First-principles data

With r²SCAN, we obtain for tetragonal Hf5AlRh4 intermetallic in P4/mmm, #123 (at 4.5 GPa) a mean atomic volume of 16.9 Å³ per atom. With EAM (force field), we obtain for tetragonal Ag2NiAu intermetallic in P4/mmm, #123 (at 3 GPa) a mean atomic volume of 15.3 Å³ per atom. With r²SCAN, we obtain for tetragonal CoAg2Sr2O2Se2 in I4/mmm, #139 a mean atomic volume of 18.2 Å³ per atom. With EAM (force field), we obtain for Fe2Pt3Ni2 in Cm a mean atomic volume of 12.3 Å³ per atom. Calculations on triclinic Ga2ZnS2TeSe in P1, #1 with SevenNet-l3i5 (machine-learned potential) yield a mean atomic volume of 25.2 Å³ per atom. With LDA, we obtain for bcc caesium a mean atomic volume of 75.7 Å³ per atom. In experiments on it, the volume is 111.66 Å³/atom (78 K, diffraction). With HSE, we obtain for alpha-cristobalite germanium(IV) oxide (remark: doubtful: two programs disagree under PBEsol) a mean atomic volume of 15.6 Å³ per atom. Experiment gives GeO2 (P42/mnm) a volume of 9.21 Å³/atom (diffraction). With GGA-PBEsol, we obtain for TaNi6Cd in P4/mmm (-1% biaxial strain in the (001) plane) a mean atomic volume of 12.0 Å³ per atom.